Computed values

r²SCAN gives the rubidium rhodium antimonide RbRh2Sb2 (I4/mmm) a mass per unit volume of 6.70 g/cm³, an energy relative to the most stable decomposition products of -69 meV atom⁻¹, an energy of cohesion of 3.90 eV per atom and an electronic density of states at the Fermi level N(EF) of 0.32 per eV per atom.

r²SCAN predicts that Mn2NbN3 (Cmc21) has a mass per unit volume of 5.26 g/cm³, an energy relative to the most stable decomposition products of 23 meV atom⁻¹ and an energy of cohesion of 5.36 eV per atom.

GGA-PBE predicts that the gold uranium sulfide AuUS (P4/nmm) has a highest magnetic moment on any atom of 2.25 μ_B, a volume magnetization μ0M of 0.54 T, a Fermi-level spin polarization magnitude of 68 % and an energy of the lowest non-ferromagnetic order relative to the ferromagnetic state of 16 meV per magnetic atom.

r²SCAN+U gives Fe2UO6 (P-31m) a formation energy per atom of -2.40 eV per atom.

r²SCAN+rVV10 gives the sodium copper selenide Na3CuSe2 (P42/mcm) a total magnetic moment per atom of 0.00 μB per atom.

GGA-PBE gives Mn2CoNi intermetallic (P4/mmm) a mass per unit volume of 7.80 g/cm³, an energy relative to the most stable decomposition products of 76 meV atom⁻¹, an energy of cohesion of 4.41 eV per atom and an electronic density of states at the Fermi level N(EF) of 0.66 per eV per atom.

r²SCAN+rVV10 gives the lutetium platinum iodide Lu6PtI10 (P-1) a formation energy per atom of -1.40 eV per atom.

GGA-PBE predicts that the lithium copper sulfide Li3CuS2 (P-4m2) has a formation energy per atom of -1.04 eV per atom.

GGA-PBEsol predicts that SrRh2Sb2 (P3221) has a volume of 23.9 A^3/atom.

When Fe2N (Pbcn) is measured, the ordered moment is 0.06 μB (for Fe, average moment per Fe) and the saturation moment per atom is 0.033 μB (ζ). r²SCAN predicts that ζ-diiron nitride has a highest magnetic moment on any atom of 2.65 μ_B, a volume magnetization μ0M of 0.00 T, a Fermi-level spin polarization magnitude of 0.0 % and an energy of the lowest non-ferromagnetic order relative to the ferromagnetic state of -17 meV per magnetic atom.

r²SCAN predicts that ordered Na0.5Li0.5FeCl3 (Pmn21) has a highest magnetic moment on any atom of 3.49 μ_B, a volume magnetization μ0M of 0.00 T and an energy of the lowest non-ferromagnetic order relative to the ferromagnetic state of -28 meV per magnetic atom.

r²SCAN+rVV10 predicts that the thallium copper oxide TlCuO (I-4) has a bulk modulus B0 of 35 GPa.